Computed values

## CrFe2ZnN in P4/mmm, no. 123
AM05 results
electronic density of states near the Fermi level (within about 0.2 eV): 1.027 states/eV per atom
spin polarization P close to the Fermi level: 2.71 %
highest spin moment of any atom: 1.147 Bohr magnetons

## VPt2SSe5 in P3m1, no. 156, without spin polarization
rVV10 results
atomic volume: 21.3 A^3/atom

## ScAl2 in P6/mmm, no. 191
LDA results
atomic volume: 17.4 A^3/atom

## ordered Zr0.6Ti0.4S1.4Se0.6 in P3m1, no. 156
LDA results
remark: doubtful: it includes the strain energy of another functional's geometry
formation enthalpy: -1.45 eV per atom

## SnPt4S3Se7 in P3m1, no. 156, (0001)-plane biaxial strain: -2.25%, cell clamped out of plane
HSE06+D3 results
calculated E_g: 0.67 eV

## ZnGa2GeO6 in R3, no. 146
SevenNet-l3i5+D3(BJ) (machine-learned potential) results
bulk modulus K: 196 GPa

## TaSeS in Pm, no. 6
vdW-DF results
electronic density of states near the Fermi level (within about 0.4 eV): 0.532 states/eV per atom

## ordered Sn0.5Ge0.5Se in C2/m, no. 12, +1% strain applied along the [0001] axis
GGA-PBEsol results
atomic volume: 23.8 A^3/atom

## AgGaS2 in P3m1, no. 156
r²SCAN results
formation enthalpy: -0.51 eV per atom
measured: AgGaS2 (I-42d): formation enthalpy -302.8 kJ/mol (298 K, EMF)

## VTi2S2Se4 in P3m1
HSE06+D3(BJ) results
calculated E_g: 0.00 eV

## Sr4Pd8Bi3Sb in Fmm2, no. 42, (010)-plane biaxial strain: +3%, cell clamped out of plane
r²SCAN+SOC results
electronic density of states near the Fermi level (within about 0.4 eV): 0.420 states/eV per atom

## C34H44 in P-1
HISS results
remark: doubtful
conduction-band effective mass: 4.28 m_0

## Sn2ZrS6, 2D sheet
GGA-PBEsol results
IP: 6.59 eV

## Co3B in I-42m, no. 121
HSE results
electronic density of states near the Fermi level (within about 0.4 eV): 0.167 states/eV per atom
spin polarization P close to the Fermi level: 11.10 %
highest spin moment of any atom: 1.919 Bohr magnetons
measured: Co3B (Pnma): ordered moment 1.116 μB (for Co, saturation magnetization)

## Cu2Ag7 in P-31m, no. 162, pressure: 6 GPa
AM05 results
electronic density of states near the Fermi level (within about 0.2 eV): 0.231 states/eV per atom

## C6Cl4O2 in P21/c, +3% biaxial strain in the (001) plane
HSE06+D3 results
a: 8.958 Å
unit cell dimension b: 6.013 Å
unit-cell edge length c: 8.532 Å
crystal density: 1.861 g/cm^3
average nearest-neighbor distance: 1.413 Å
minimum first-shell coordination distance d_min of Cl: 1.684 Å
measured: C6Cl4O2 (P21/c): a = 8.575, b = 5.69, c = 8.7 Å (single crystal, 100 K, single-crystal X-ray diffraction, on the paper's own axes)

## ordered Mg0.25Hg0.75Se0.75Te0.25 in Pmm2, no. 25
LDA results
remark: doubtful: it includes the strain energy of another functional's geometry
formation enthalpy: -0.32 eV per atom

## C8H9NSe in P-1, no. 2, pressure: 1.5 GPa
rVV10 results
calculated smallest direct gap: 1.767 eV

## La3Al4Ge2 in C2/m, no. 12
HSE results
bulk modulus K: 74 GPa

## HfTa2VO8 in C222, no. 21, pressure: 3 GPa
r²SCAN results
atomic volume: 12.8 A^3/atom

## NaPb2GaO4 in I-42m, no. 121
GGA-PBEsol results
remark: without LO-TO splitting
top zone-centre optical mode: 582 cm-1

## C6Cl6 in P2_1/c, no. 14, biaxial ε_∥ = +1%, (100) plane
LDA results
calculated E_g: 3.58 eV

## Li2AgAuAs4 in P1, no. 1, with the lattice vectors of Li2AgAuP4
r²SCAN results
calculated smallest direct gap: 0.633 eV

## LuAg5 in C2/m, no. 12
r²SCAN results
atomic volume: 18.6 A^3/atom